LaAuO3 (Pbcm): theory against experiment

Volume. Calculations give 15.07 Å³/atom with HSE, 14.8 Å³/atom with GGA-PBEsol, 15.48 Å³/atom with GGA-PBE and 15.13 Å³/atom with r²SCAN. In the lab it is 15.02 Å³/atom (diffraction).